1. Cl4Fr2Sn [#139], on the lattice of Fr2GeCl4: PBEsol calculated smallest valence-to-conduction band gap at the same k-point 0.789 eV
2. MgAl2O4 [Cmcm]: r2SCAN0 calculated smallest valence-to-conduction band gap at the same k-point 8.778 eV
3. CaO6Ta2 [#123]: MS2 calculated smallest valence-to-conduction band gap at the same k-point 2.937 eV
4. NbSe2Br2 [C2/m]: rVV10 calculated smallest valence-to-conduction band gap at the same k-point 0.683 eV
5. Al2S3 [#12], -2% biaxial strain in the (001) plane: LDA calculated smallest valence-to-conduction band gap at the same k-point 2.193 eV [experiment: unstrained Al2S3 (P61): band gap 4.1 eV]
6. F4Pt [#43]: HSEsol+SOC calculated smallest valence-to-conduction band gap at the same k-point 3.250 eV
7. Bi4KRb3Sr4 [#107]: r²SCAN calculated smallest valence-to-conduction band gap at the same k-point 1.155 eV
8. ordered Mg0.5Hg0.5S [#160]: TASK calculated smallest valence-to-conduction band gap at the same k-point 1.931 eV
9. Cl6InMgTl [#149]: TASK calculated smallest valence-to-conduction band gap at the same k-point 5.048 eV
10. wurtzite BeSe [#186], +1.5% biaxial strain in the (11-20) plane: r²SCAN calculated smallest valence-to-conduction band gap at the same k-point 4.493 eV [experiment: unstrained BeSe (zincblende, F-43m): smallest direct gap 5.5 eV (direct gap at zone centre)]
11. Hf2S5SeTi [#8]: PBEsol calculated smallest valence-to-conduction band gap at the same k-point 0.407 eV
12. Cl6K2S [#225]: B3PW91 calculated smallest valence-to-conduction band gap at the same k-point 3.527 eV
13. CdHg3Te6Zn2 [#156]: r²SCAN calculated smallest valence-to-conduction band gap at the same k-point 0.253 eV
14. KMg4P3 [#166]: r²SCAN calculated smallest valence-to-conduction band gap at the same k-point 1.924 eV
15. GeO4Zr [#141]: PBEsol calculated smallest valence-to-conduction band gap at the same k-point 4.276 eV
16. MgCd3S2Se2 [R3m]: HSE06 calculated smallest valence-to-conduction band gap at the same k-point 1.897 eV
17. AlCu2GaS4 [#121]: PBEsol calculated smallest valence-to-conduction band gap at the same k-point 0.887 eV
18. Hf3Si4C7 [R3m]: PBEsol calculated smallest valence-to-conduction band gap at the same k-point 0.964 eV
19. wurtzite SZn [#186]: HSE06 calculated smallest valence-to-conduction band gap at the same k-point 3.307 eV [experiment: band gap 3.91 eV (2H, 2 K, gap at Gamma)]
20. O5PbSrZr [#2], on the lattice of CaZrPbO5: HSE06 calculated smallest valence-to-conduction band gap at the same k-point 3.055 eV
21. w-BN, -1% biaxial strain in the (11-20) plane: PBEsol+D3(BJ) calculated smallest valence-to-conduction band gap at the same k-point 8.191 eV [experiment: BN (hexagonal (layered), P63/mmc): smallest direct gap 6.42 eV (film, 300 K, photocurrent excitation spectroscopy)]
22. Bi2Mg2O7 [#12]: HSE06 calculated smallest valence-to-conduction band gap at the same k-point 2.232 eV, isotropic shear modulus μ (Hill approximation) 27.95 GPa, E_Hill 75.61 GPa, ν_H 0.353, polycrystalline longitudinal sound velocity 4.552 km/s, transverse elastic wave velocity in the polycrystal 2.171 km/s
23. monoclinic Ga2O3: GW (G₀W₀@r2SCAN) calculated smallest valence-to-conduction band gap at the same k-point 4.584 eV [experiment: smallest direct gap 4.9 eV (β, ARPES)]
24. InAsO4 [I41/a]: HSE06 calculated smallest valence-to-conduction band gap at the same k-point 3.530 eV